Computed values

Within r²SCAN, AgAu₂Sc₂InO₆ (C2/m) is found to have a formation enthalpy of -2.03 eV atom⁻¹.
Within r²SCAN, Co₂Pt₅Cu₂ (P3̄m1) is found to have a formation enthalpy of -0.11 eV atom⁻¹.
V-phase Sc₂AlSi₂ (elements: metals) was studied in r²SCAN, where its formation energy of the most stable exchange antisite pair equals 1.47 eV.
Within r²SCAN, Li₄Sr₃Ge₂N₆ (Cm) is found to have an average volume per atom of 13.2 Å3/atom. Experimentally, Li4Sr3Ge2N6 (C2/m) has a volume of 12.94 Å³/atom (diffraction).
Within r²SCAN, the (212) facet of TiMo₂Au (P4₂/mmc) is found to have a surface energy γ of 2.41 J/m^2.
Within r²SCAN, Ta₄Ag (C2/m) (remark: with spin-orbit coupling) is found to have a ΔE vs. competing phases of 41 meV per atom.
Within r²SCAN, BaRuO4 (I41/amd) is found to have a theoretical density of 4.43 g/cm3, a ΔE vs. competing phases of 36 meV per atom and a cohesive energy of 5.06 eV atom⁻¹.
Within r2SCAN+rVV10, Pd₃Pb₃Bi₄ (Immm) (no spin) is found to have an average volume per atom of 26.4 Å3/atom.
The (10-11) surface of Mo2AlC MAX phase (P63/mmc) was studied in r²SCAN, where its surface energy γ equals 2.16 J/m^2.
Sc₃O (P3̄m1) was studied in SCAN, where its formation enthalpy equals -1.56 eV atom⁻¹.
Within HSE, (N₂O)(SO₂F₂)₂ (P1) is found to have a computed lowest direct bandgap of 7.27 eV.
Sc₂Rh₃Ga₉ (C2/c) (elements: metals) was studied in r²SCAN, where its formation energy of the most stable exchange antisite pair equals 1.81 eV.
Within GGA-PBEsol, Y₂Si₃O₃N₄ (P4̄2₁m) is found to have a formation enthalpy of -2.19 eV atom⁻¹.
Within r²SCAN, NiZnAs (F4̄3m) is found to have a net spin moment of 0.00 Bohr magnetons per atom.
The (134̄1) facet of Sr₄Zn₃Al₃Si₁₇ (R3c) was studied in r²SCAN (remark: perhaps lowered by a distortion), where its surface energy γ equals 0.91 J/m^2.
The (10-11) surface of BaSi4O9 (P-6c2) was studied in r²SCAN (remark: perhaps lowered by a distortion), where its surface energy γ equals 1.47 J/m^2.